First-principles data

- hexagonal indium(III) phosphate (InPO4) (P6222): r²SCAN magnetization M 0.0 Bohr magnetons per atom
- full-Heusler Fe2MnGe: revTPSS magnetization M 0.0 Bohr magnetons per atom [experimental value: Fe2MnGe (alloy, P63/mmc): saturation moment per atom 1.375 μB (saturation magnetization)]
- orthorhombic KBaHg6 (Amm2): r²SCAN magnetization M 0.0 Bohr magnetons per atom
- Ni2B (I4/mcm): r²SCAN magnetization M 0.0 Bohr magnetons per atom
- tetragonal TaAu (P4/mmm): r²SCAN magnetization M 0.0 Bohr magnetons per atom
- monoclinic Ta2CoSi2 (C2/m): r²SCAN magnetization M 0.0 Bohr magnetons per atom
- hexagonal ordered Hf0.25Ti0.75 (P63/mmc): r²SCAN magnetization M 0.0 Bohr magnetons per atom
- monoclinic Mg2Sn2Sb3N (C2): r²SCAN magnetization M 0.0 Bohr magnetons per atom